At the DFT (PBEsol) level, K2AlGaSe4 (C2) shows an average distance from Ga to its 4 nearest neighbors of 2.432 Å and an average distance from Al to its 4 nearest neighbors of 2.410 Å.
At the DFT (r2SCAN) level, the rhombohedral In4CuPd2(10-11) surface (R-3m) (3.6 Å film) shows a ⟨dNN⟩ of 2.642 Å, a film thickness t from the outermost nuclear positions of 1.965 Å and a shortest nearest-neighbor distance of 2.620 Å.
According to TPSS, platinum substituting for vanadium in zircon-type VLaO4 (25% Pt) (remark: doubtful) has a theoretical largest Eg near the Fermi energy of 0.728 eV. In experiments on undoped VLaO4 (monoclinic monazite, P21/c), the band gap is 3.5 eV (powder).
At the hybrid DFT (HSE06) level, cadmium substituting for indium (next to 4 As) in tetragonal In5NAs4 (I-4) (1 in 20) shows a theoretical ε(lowest unoccupied) − ε(highest occupied) of 0.000 eV.
At the DFT (PBEsol) level, monoclinic Al6Ni3Co2Ru (P2/m) shows a shortest nearest-neighbor distance of 2.454 Å.
At the DFT (r2SCAN) level, the tetragonal W2Ti(001) surface (I4/mmm) (9.5 Å film) shows a surface energy γ of 4.63 J/m².
At the DFT (r2SCAN) level, neutral antisite scandium on the palladium sublattice in cubic PbPd2Sc (Fm-3m) (32-atom cell) shows a mean outward displacement of first-shell atoms from the defect site of 0.118 Å and a maximum host-atom displacement of 0.168 Å.
At the hybrid DFT (HSE06) level, monoclinic Zn4Si3GeO12 (Cm) (remark: doubtful: it includes the strain energy of another functional's geometry) shows an enthalpy of mixing ΔH_mix from the Ibam end members ZnSiO3 and ZnGeO3 of 11.97 meV per atom.